Ba3P3I2 (Pnma): theory against experiment

Volume
- calculated, r2SCAN+rVV10: 34.69 Å³/atom
- experiment: 35.46 Å³/atom (diffraction)